Simulation summary

Calculations on KLiTa2O6 in R3m with DFT (PBE) yield an effective mass of electrons of 0.64 m_0.

Calculations on ordered Sn0.5Ge0.5 in I-4m2 (+0.5% biaxial strain parallel to (110)) with DFT-LDA yield a theoretical Eg of 0.00 eV.

Calculations on ordered CdS0.5Se0.5 in Amm2 with revPBE (remark: doubtful: the gap is so narrow that the bands may be crossed or inverted) yield a theoretical direct gap Eg,dir of 0.825 eV.

With DFT (PBEsol), we obtain for ordered Hf0.25Ti0.75O2 in P2 (-2% [001] uniaxial strain) a maximum first-shell O–neighbour separation r_max of 2.168 Å and an average transverse strain of 0.654 %.

Calculations on ordered Sn0.5Ge0.25Si0.25O2 in Cmmm (-1% biaxial strain parallel to (010)) with rigid-ion Morse (force field) yield a volume of 10.2 A^3/atom.

With DFT (PBE), we obtain for BiO14Sb3Zr4 in R-3m a volume of 13.9 A^3/atom.

With DFT (PBE), we obtain for CMnP in Pmm2 (keeping the RePC lattice) a magnetization M of 1.15 Bohr magnetons per atom.

Calculations on Al13Os4 in C2/m (-0.75% [100] uniaxial strain) with DFT (PBE) yield a volume of 15.5 A^3/atom.

With DFT (PBEsol), we obtain for O4TiV in Pc (-0.75% [010] uniaxial strain) a magnetization M of 0.17 Bohr magnetons per atom.

With DFT (PBEsol), we obtain for rocksalt NSc in Fm-3m (-1.5% biaxial strain parallel to (001)) (remark: without LO-TO splitting) a maximum zone-center phonon frequency (no LO-TO splitting) of 355 cm^-1. As measured, NSc (Fm-3m) has a highest zone-centre phonon of 340.7 cm⁻¹ (film, spectroscopic ellipsometry).

Calculations on ordered Fe2As0.5P0.5 in P4mm (-1.2% biaxial strain parallel to (001)) with SevenNet-0 (machine-learned potential) yield a volume of 11.9 A^3/atom.

With DFT (PBE), we obtain for C2SiTi in P63mc an E_form of -0.14 eV per atom.

With DFT (r2SCAN), we obtain for β-GaNi a stiffness matrix element C44 of 99.13 GPa and a Poisson's ratio (Hill) of 0.373.

With MACE-MPA-0 (machine-learned potential), we obtain for CoHf4Ir3Sb4 in P-43m (+3% [111] uniaxial strain, lateral dimensions fixed) a ΔE vs. the undeformed cell of 13.81 meV/atom and a longitudinal stress in uniaxial tension (+) or compression (−) of 7.071 GPa.

With DFT (PBEsol), we obtain for ordered ScAl0.5Ga0.5O3 in R3 a ρ of 4.544 g/cc, an average nearest-neighbour interatomic distance of 1.945 Å, a lattice parameter a of 5.103 Å, a lattice parameter c of 13.74 Å and an average distance from the Sc site to its 6 nearest neighbors of 2.118 Å.

With DFT (PBEsol), we obtain for Si2Sn in Imma (pressure: 3 GPa) an average DOS within approximately ±0.2 eV of the Fermi level of 0.156 states/eV per atom.

Calculations on Co3Mn2S2 in R-3m (-4.5% biaxial strain parallel to (0001)) with DFT-LDA yield a magnetization M of 1.01 Bohr magnetons per atom.

With DFT (PBE), we obtain for a free-standing 2D crystal of SeTeW (remark: doubtful) a conduction band minimum below the vacuum level of 3.24 eV.

With DFT (PBE), we obtain for cubic CaMoO3 (pressure: 12 GPa) a minimum optical phonon frequency ω_min at the Γ point (imaginary modes negative) of 29.97 cm^-1.

Calculations on O9Pb3Ti2Zr in Pmm2 with hybrid DFT (HSE06) yield a theoretical Eg of 3.38 eV.

With HSE06@PBE, we obtain for ordered Sn0.25Si0.75O2 in C2/m (-1% [010] uniaxial strain) a theoretical direct gap Eg,dir of 5.480 eV.

With MACE-MPA-0 (machine-learned potential), we obtain for ordered Ge0.5Si0.5O2 in P63 (-1.5% biaxial strain parallel to (0001)) a ΔE vs. the undeformed cell of 1.814 meV/atom and an average in-plane normal stress (+ tensile, − compressive) of -1.159 GPa.

With DFT (PBEsol), we obtain for Au in Im-3m (remark: doubtful) a ρ of 19.17 g/cc, an average nearest-neighbour interatomic distance of 2.809 Å and an average distance from the Au site to its 8 nearest neighbors of 2.809 Å. Measurements on Au (Fm-3m) find a density of 19.3 g/cm³ (pure).

Calculations on CaCu5-type Co5La in P6/mmm (-1% [1-100] uniaxial strain) with DFT (PBEsol) yield a magnetization M of 1.13 Bohr magnetons per atom. Experiment gives unstrained Co5La (CaCu5 type, P6/mmm) a saturation moment per atom of 1.18 μB (4.2 K).

Calculations on tetragonal SrTiO3 in I4/mcm (-1.5% uniaxial strain along [001]) with PET-OMat-S (machine-learned potential) yield a volume of 12.2 A^3/atom. Experiment gives unstrained SrTiO3 (I4/mcm) a volume of 11.84 Å³/atom (diffraction).

With DFT (PBE), we obtain for Ca2Hg2CTe in P-6 (on the lattice of Ca2Hg2CSe) an average nearest-neighbour interatomic distance of 2.796 Å and an average distance from the Te site to its 9 nearest neighbors of 3.143 Å.

With hybrid DFT (HSE06), we obtain for BaO6PbTi2 in Pmm2 (under biaxial strain of +3% in the (100) plane, other dimensions fixed) a theoretical Eg of 3.66 eV.

Calculations on ordered Zr0.5Ti0.5S2 in I-4m2 (+2% biaxial strain parallel to (110)) with DFT (PBEsol) yield a volume of 21.6 A^3/atom.

Calculations on ordered In0.5Ga0.5Sb in F-43m with PET-MAD-S 1.6 (machine-learned potential) yield a modulus of rigidity (Hill average) of 23.66 GPa, a VRH Young's modulus of 60.19 GPa, a highest Γ-point phonon frequency of the simulation cell of 199.8 cm^-1, a ΔE vs. R3m order of -0.055 meV/atom, a Poisson's ratio (Hill) of 0.272 and a Vickers hardness (empirical model) of 3.573 GPa.

Calculations on ordered Hf0.75Zr0.25S2 in C2/m (+1.5% biaxial strain parallel to (100)) with PBE+D3(BJ) yield a maximum first-shell S–neighbour separation r_max of 2.568 Å and an out-of-plane strain ε⊥ for the (100) orientation of -0.612 %.

Calculations on C2GeTi3 MAX phase with MACE-MPA-0 (machine-learned potential) yield a volume of 12.3 A^3/atom.

With DFT (PBEsol), we obtain for MoNiSi4Ti2 in Pm a lattice parameter a of 4.772 Å, a lattice constant b of 3.551 Å, a lattice parameter c of 6.638 Å, a ρ of 5.417 g/cc, an average nearest-neighbour interatomic distance of 2.373 Å and a lattice angle β of the conventional cell of 98.78 degrees.